Within r2SCAN, Ge7S3Se4 (R3m) (R3m order with 14% unlike pairs) is found to have a computed minimum direct band gap of 0.368 eV.
Measurements on WMoSe4 (alloy, P63/mmc) find a smallest direct gap of 1.56 eV (optical absorption at room temperature). Within TASK, WMoSe4 (P-6m2) is found to have a computed minimum direct band gap of 1.483 eV.
Measurements on unstrained SnO2 (P42/mnm) find a band gap of 3.6 eV (bulk). rutile tin dioxide (+2.4% biaxial strain in the (110) plane, other dimensions held) was studied in GW (G0W0 from PBE), where its computed minimum direct band gap equals 1.500 eV.
Within GW (G0W0 from PBEsol), GeHfN2 (R-3m) is found to have a computed minimum direct band gap of 1.356 eV.
Experiment gives unstrained NaNO2 (Imm2) an optical gap of 3.14 eV (293 K). ferroelectric sodium nitrite (-3.6% biaxial strain in the (100) plane) was studied in LDA, where its computed minimum direct band gap equals 2.584 eV.
Within HSE06, GaN6Sc4Y (P4mm) is found to have a computed minimum direct band gap of 1.002 eV.
γ-lithium aluminate (-1.6% biaxial strain in the (001) plane) was studied in r2SCAN, where its computed minimum direct band gap equals 5.573 eV.
Within HSE06@PBE, antifluorite sodium telluride is found to have a computed minimum direct band gap of 2.791 eV.
CaCdAsI (Pmm2) (+3% uniaxial strain along [001]) was studied in PBE+D4, where its computed minimum direct band gap equals 1.376 eV.
ZrS2 (Fm-3m) was studied in SCAN (remark: doubtful: the gap is so narrow that the bands may be crossed or inverted), where its computed minimum direct band gap equals 0.143 eV.
KLaGeO4 (P4/nmm) was studied in HSE06, where its computed minimum direct band gap equals 3.475 eV.
Experimentally, unstrained Te (hexagonal, P3121) has a band gap of 0.33 eV. trigonal tellurium (+1.5% uniaxial strain along [11-20], other dimensions held) was studied in PBE+rVV10L (remark: doubtful: the gap is so narrow that the bands may be crossed or inverted), where its computed minimum direct band gap equals 0.081 eV.
Li2VNbO6 (R-3) was studied in PBEsol, where its computed minimum direct band gap equals 1.388 eV.
In experiments on unstrained BaZrO3 (cubic perovskite, Pm-3m), the smallest direct gap is 5.3 eV (Γ-Γ). cubic perovskite barium zirconate (+2.4% biaxial strain in the (110) plane) was studied in PBE, where its computed minimum direct band gap equals 3.111 eV.
Within HSE06@PBE, Al5InSb6 (P31m) (+2% biaxial strain in the (0001) plane) is found to have a computed minimum direct band gap of 1.167 eV.
Within r²SCANh, Sr2ScNbO6 (I4/m) (-1.5% uniaxial strain along [100]) is found to have a computed minimum direct band gap of 4.371 eV.
Experiment gives CsCdCl3 (P63/mmc) an optical gap of 4.75 eV (optical absorption). cubic CsCdCl3 (Pm-3m) was studied in HSE06, where its computed minimum direct band gap equals 3.151 eV.
As measured, unstrained RuSi0.5Ge0.5 (alloy, P213) has a band gap of 0.2 eV (electrical transport). GeRu2Si (P2_1) (on the lattice of Ni2GeSi) was studied in HSEsol (remark: doubtful: the step to a band edge, which was taken from another method's bands, may not hold here), where its computed minimum direct band gap equals 0.529 eV.
IMg2P (R3m) was studied in PBE+D3, where its computed minimum direct band gap equals 1.174 eV.
Within PBEsol+D3(BJ), GaAlAsSb (P3m1) (at 0.5 GPa) is found to have a computed minimum direct band gap of 0.388 eV.
Within GW (G0W0 from PBE), HfO4Sn (P-4m2) is found to have a computed minimum direct band gap of 3.344 eV.
Measurements on BiSeBr (Pnma) find a smallest direct gap of 1.54 eV (film, room-temperature photoluminescence peak). bismuth selenobromide (BiSeBr) (Pnma) was studied in HSE06@PBE (remark: doubtful: the step to a band edge, which was taken from another method's bands, may not hold here), where its computed minimum direct band gap equals 2.155 eV.
GeHf2O6 (C222) was studied in HSEsol, where its computed minimum direct band gap equals 6.032 eV.
C6PbSi5 (P3m1) (-3.6% biaxial strain in the (0001) plane) was studied in HSE06, where its computed minimum direct band gap equals 0.700 eV.
Within HSE06@PBE, TlNaI2 (P4/mmm) is found to have a computed minimum direct band gap of 3.089 eV.
CdO2Sn (P4/nmm) was studied in HSEsol, where its computed minimum direct band gap equals 1.847 eV.
Experiment gives AlGa2N3 (alloy, P63mc) a band gap of 4.09 eV (film, photoluminescence peak). AlGa2N3 (P3m1) (-1.5% biaxial strain in the (0001) plane, other dimensions held) was studied in HSE06@PBE, where its computed minimum direct band gap equals 3.857 eV.
Measurements on Cu2O (Pn-3m) find a band gap of 2.1 eV (direct). Within HSEsol, cuprous oxide (Cu2O) (Pn-3m) is found to have a computed minimum direct band gap of 1.907 eV.
Ge5Si11 (Pm) (+2% biaxial strain in the (010) plane, other dimensions held) was studied in r2SCAN, where its computed minimum direct band gap equals 0.643 eV.
Within r2SCAN, Ag2AuCl3 (P-3m1) is found to have a computed minimum direct band gap of 0.771 eV.
Within GW (G0W0 from LDA), AlInSb2 (P-4m2) (+1% uniaxial strain along [100]) is found to have a computed minimum direct band gap of 0.907 eV.
As measured, unstrained CsCl (CsCl type, Pm-3m) has a band gap of 8.3 eV (mostly low-temperature values). Within PBE0@PBE, α-CsCl (Pm-3m) (+1% biaxial strain in the (111) plane, other dimensions held) is found to have a computed minimum direct band gap of 7.442 eV.